When monoclinic Ra2SrAl2As4 [C2/m] (on the lattice of Ba2SrAl2As4) is calculated with DFT-HSE06, the computed minimum direct band gap is 0.707 eV. We ran DFT-PBEsol on hexagonal Ti4GaC2S [P-6m2] (remark: without LO-TO splitting) and found that its ω_max(Γ) is 647 1/cm. When orthorhombic HfZr2Pd4Ge2Si2 [Immm] is calculated with DFT (LDA), the N(E) within ~0.4 eV of E_F is 0.371 states/eV per atom. When triclinic C34H20F4O2 [P-1] (at 4.5 GPa) is calculated with r²SCAN+D3(BJ), the cell length a is 5.803 Å, the lattice constant b is 8.705 Å, the c lattice constant is 11.03 Å, the crystallographic density D_x is 1.816 g cm⁻³, the ⟨d_NN⟩ is 1.172 Å and the shortest C–neighbor distance in the first coordination shell is 1.074 Å. Experiment gives C34H20F4O2 (P-1) a = 6.081, b = 9.267 Å (single crystal, 93.1 K, single-crystal X-ray diffraction, on the paper's own axes).